Calculations on ordered Sn0.75Ge0.25S0.5Se1.5 (P-3m1) with DFT-LDA yield an energy of formation of -0.30 eV/atom. Calculations on Cd5ZnS6 (Cm) with r²SCAN yield an energy of formation of -0.82 eV/atom. With GGA-PBEsol, we obtain for LiScS2 (P-6m2) an energy of formation of -1.64 eV/atom. Calculations on ferroelectric LiTaO3 with GGA-PBE (remark: doubtful: it includes the strain energy of another functional's geometry) yield an energy of formation of -2.68 eV/atom. In experiments on LiTaO3 (R3c), the formation enthalpy is -2.935 eV/atom (rhombohedral, powder, 298 K, oxide melt solution calorimetry with thermochemical cycle).